1. O₅TaV [Pm], at 3 GPa: GGA-PBE theoretical E_gap 0.81 eV
2. CZr [P6₃mc], -2% biaxial strain in the (0001) plane: PET-MAD-S 1.6 (machine-learned potential) strain energy 7.211 meV/atom, direction-averaged in-plane stress σip (positive for tension) -3.791 GPa
3. BaO₆SrTi₂ [P4/mmm], +6.75% shear strain between [110] and [001]: GGA-PBE mean NN distance 2.138 Å, shortest O–X distance (X in the first shell) 1.991 Å, maximum distance from O to its first-shell neighbors 1.994 Å
4. AlO₄Ta [C2/c]: MACE-MPA-0 (machine-learned potential) (remark: doubtful) total-energy difference E − E_P4̄m2 -140.7 meV/atom
5. Ge₂SeSnTe₂ [P3m1], +0.75% biaxial strain in the (0001) plane: GGA-PBEsol strain energy 0.841 meV/atom, direction-averaged in-plane stress σip (positive for tension) 0.710 GPa
6. InN₃ScY [P3m1]: GGA-PBE (remark: doubtful: it includes the strain energy of another functional's geometry) formation enthalpy -1.06 eV per atom
7. AlGa₂N₄Sc [Cmm2]: MACE-MPA-0 (machine-learned potential) formation enthalpy -0.76 eV per atom
8. rhombohedral BaO₃Ti, -3% biaxial strain in the (0001) plane: GGA-PBE cell volume per atom 13.0 Å^3/atom [experimental value: unstrained BaO3Ti (R3m): volume 12.83 Å³/atom (diffraction)]